Simulation summary

As measured, unstrained HfC (Fm-3m) has a bulk modulus of 241 GPa (298 K). With PBE, we obtain for hafnium(IV) carbide (#225) (on the lattice of NbC) a bulk modulus of 342 GPa. Calculations on NaRb3H4 (C2) with PET-MAD-S 1.6 (machine-learned potential) yield a bulk modulus of 14 GPa. Calculations on CrB-type ThIr with PET-OMat-S (machine-learned potential) yield a bulk modulus of 129 GPa. Calculations on zirconium(IV) telluride (#194) with rVV10 yield a bulk modulus of 31 GPa. With PBEsol, we obtain for NaHgP (P63mc) a bulk modulus of 33 GPa. Experimentally, AlP (F-43m) has a bulk modulus of 95 GPa. Calculations on B3 aluminum monophosphide with GFN1-xTB (tight binding) yield a bulk modulus of 69 GPa. With PET-OMat-S (machine-learned potential), we obtain for Hg4S2SeTe (P3m1) a bulk modulus of 41 GPa. With MACE-MPA-0 (machine-learned potential), we obtain for Cd2SnGeO6 (R3) a bulk modulus of 153 GPa. With MACE-MPA-0 (machine-learned potential), we obtain for double perovskite Ba2ScNbO6 (Fm-3m) a bulk modulus of 145 GPa. Calculations on RuCu4Al7 (#47) with MACE-MPA-0 (machine-learned potential) yield a bulk modulus of 106 GPa. When GaSb (zincblende, F-43m) at ambient pressure is measured, the bulk modulus is 58 GPa (low-temperature limit). Calculations on zinc-blende GaSb (F-43m) (at 4 GPa) with PBEsol yield a bulk modulus of 71 GPa. With Stillinger-Weber (force field), we obtain for HgZn5S5Te (P3m1) a bulk modulus of 86 GPa. Calculations on zinc disulfide (#205) with PET-MAD-S 1.6 (machine-learned potential) yield a bulk modulus of 81 GPa. With SevenNet-l3i5 (machine-learned potential), we obtain for AlPb2TaO6 (#25) a bulk modulus of 170 GPa. Calculations on Cd2SeTe (P3m1) with BLYP yield a bulk modulus of 35 GPa. As measured, NbN (Fm-3m) has a bulk modulus of 319 GPa (on a polycrystal). With PBEsol, we obtain for niobium(III) nitride (#225) a bulk modulus of 336 GPa. With SevenNet-0 (machine-learned potential), we obtain for Ta2Nb4C3 (#8) a bulk modulus of 227 GPa. With PBE, we obtain for Ni3Si (Pm-3m) (on the lattice of Ni3Ge) a bulk modulus of 156 GPa. With PET-OMat-S (machine-learned potential), we obtain for Zn3HgSTe3 (#25) a bulk modulus of 44 GPa. Calculations on CuPt-ordered Ga2PAs (R3m) with PET-MAD-S 1.6 (machine-learned potential) yield a bulk modulus of 70 GPa. Calculations on Cr2GeO4F2 (#62) with CHGNet 0.3.0 (machine-learned potential) (remark: not the ground state) yield a bulk modulus of 80 GPa. Calculations on CsCl-type rhodium aluminide with LDA yield a bulk modulus of 222 GPa. In the lab, CdSe (P63mc) shows a bulk modulus of 53 GPa. Calculations on wurtzite CdSe (P63mc) with Stillinger-Weber (force field) yield a bulk modulus of 54 GPa. Calculations on SrPbHf2O6 (#123) with SevenNet-0 (machine-learned potential) yield a bulk modulus of 167 GPa. Calculations on Pt3Au (#221) with AM05 yield a bulk modulus of 249 GPa. Calculations on Ta4Co7Cu (#12) with MACE-MPA-0 (machine-learned potential) yield a bulk modulus of 231 GPa. With PBEsol, we obtain for Mg2SnS3 (#164) a bulk modulus of 71 GPa. Measurements on ZnTe (zincblende, F-43m) find a bulk modulus of 52 GPa (powder, high-pressure XRD). With PBE, we obtain for rock-salt zinc telluride (#225) a bulk modulus of 55 GPa. Calculations on Mn3Co3Ni2N2 (#47) with PET-OMat-S (machine-learned potential) yield a bulk modulus of 125 GPa. Calculations on InS (R3m) with PBE+D3(BJ) yield a bulk modulus of 30 GPa. With GFN1-xTB (tight binding), we obtain for InGaP2 (P3m1) a bulk modulus of 71 GPa. With PBEsol, we obtain for HgZn5Se3Te3 (#156) a bulk modulus of 53 GPa.